DFT results

| Compound | Space group | Theory | Volume per atom [A^3/atom] | lab value |
|---|---|---|---|---|
| TmBr₂F | Immm | r²SCAN+rVV10 | 27.1 | - |
| HfNF | Pmmn | r²SCAN+rVV10 | 12.9 | - |
| CsMgAt3 | P63/mmc | r²SCAN+rVV10 | 43.4 | - |
| Li₃FeHP₂O₈ | P1̄ | r²SCAN+U | 9.5 | - |
| Ba2PdAu4Ga3 | P-4m2 | r2SCAN meta-GGA | 22.8 | - |
| CsWO₂F₃ | Imma | r2SCAN meta-GGA | 18.5 | - |
| BaAgAuZn | R3m | r2SCAN meta-GGA | 25.8 | - |
| RuRh₃In₄ | P4/mmm | r2SCAN meta-GGA | 16.4 | - |
| MgRhAu₂ | P4/mmm | r2SCAN meta-GGA | 16.1 | - |
| Ti₃Zn₂Ga | P4/mmm | r2SCAN meta-GGA | 15.4 | - |
| Cm₂Tc₂O₇ | Fd3̄m | r2SCAN meta-GGA | 12.8 | - |
| NbFe2Pt3 | P4/mmm | r2SCAN meta-GGA | 14.7 | - |
| Zr8Co2C | C2/m | r2SCAN meta-GGA | 19.1 | - |
| KHgCo2Cl8 | P-1 | r²SCAN+U+rVV10 | 25.2 | - |
| Sr₂VN₃ | Cmcm | r2SCAN meta-GGA | 16.9 | - |
| CrMn₂Ru | Fm3̄m | r2SCAN meta-GGA | 13.8 | - |
| BaHf₂F₁₁ | Ibam | r2SCAN meta-GGA | 17.7 | - |
| La₂NbPt₃Si₄ | P4̄m2 | r2SCAN meta-GGA | 18.8 | - |
| YAg₂Zn₉ | R3̄m | r2SCAN meta-GGA | 15.8 | - |
| Zr₃Ga₄ | Cmcm | r2SCAN meta-GGA | 18.5 | - |
| YNb6Sn6 | Immm | r2SCAN meta-GGA | 21.4 | YNb6Sn6 (P6/mmm): volume = 20.92 Å³/atom (293 K, diffraction) |
| V₁₂NiGa₃ | Pmmm | r2SCAN meta-GGA | 13.3 | - |
| Zr₁₀BSb₆ | P3̄1m | r2SCAN meta-GGA | 21.2 | - |
| Bi2CuSbS5 | Cmc21 | r2SCAN meta-GGA | 23.6 | - |
| Nb₂(PO₄)₃ | Pbcn | r2SCAN meta-GGA | 13.9 | Nb2(PO4)3 (R-3c): volume = 14.21 Å³/atom (diffraction) |
| PtTe₂I | C2/m | r²SCAN+rVV10 | 27.8 | - |
| L21 HoCu₂In | - | r2SCAN meta-GGA | 17.6 | volume = 17.77 Å³/atom (diffraction) |
| Rh2ZrSb | P63/mmc | r2SCAN meta-GGA | 17.9 | - |
| Sc₄AgGa₃ | P4/mmm | r2SCAN meta-GGA | 19.0 | - |
| Li₂BaCl₄ | I4̄2d | r²SCAN+rVV10 | 25.0 | - |
| AcH₂F₆ | C2/m | r2SCAN meta-GGA | 12.6 | - |
| RbF4 | P1 | r2SCAN meta-GGA | 18.0 | - |